Formula & Space group & Case & Theory & Average volume per atom [Å3/atom] & experiment \\
\hline
delta′-NbN & - & - & r2SCAN meta-GGA & 10.7 & volume 10.55 Å³/atom (diffraction) \\
1T-SnSSe & - & - & optB88-vdW & 25.4 & - \\
NiAs-type MoN & P63/mmc & - & PBE+rVV10L & 10.0 & MoN (P63mc): volume 10.01 Å³/atom (diffraction) \\
phenacite-type Ge$_3$N$_4$ & - & -0.75% isotropic strain within the (0001) plane & DFT (PBEsol) & 12.2 & - \\
HfTiO$_4$ & #14 & - & r2SCAN meta-GGA & 11.5 & - \\
Na$_2$Mn$_2$PAs & #99 & spin-unpolarized & DFT (PBEsol) & 16.6 & - \\
HfGeN$_2$ & #123 & - & MACE-MPA-0 (machine-learned potential) & 11.9 & - \\
ZrV$_4$C$_3$ & #194 & under 5 GPa pressure & DFT (PBEsol) & 10.8 & - \\
Li$_2$ZrWO$_6$ & #146 & -0.5% isotropic strain within the (0001) plane & DFT (PBEsol) & 10.6 & - \\
Hf$_2$Ni$_2$Sn & #127 & +1.5% uniaxial strain parallel to [100] & DFT (PBE) & 17.1 & - \\
HfNbW2Mo2 & Imm2 & - & DFT-LDA & 17.0 & - \\
Ga$_4$PAs$_3$ & #8 & - & GFN1-xTB (tight binding) & 23.6 & - \\